Calculated properties

When CaAuF5 (P-1) is calculated with DFT (r2SCAN), the bulk modulus B0 is 22 GPa.

We ran DFT (r2SCAN) on orthorhombic Sr2Ge (Pnma, orthorhombic) and found that its volume per atom is 33.7 A^3/atom. Experiment gives Sr2Ge (Pnma) a volume of 33.67 Å³/atom (diffraction).

When InScZnO4 (R3m, rhombohedral) ((0001) plane strained biaxially by -1%) is calculated with DFT (r2SCAN), the electron band mass is 0.29 m₀.

When AlB2Sb3 (P63mc, hexagonal) is calculated with MACE-MPA-0 (machine-learned potential), the volume per atom is 21.7 A^3/atom.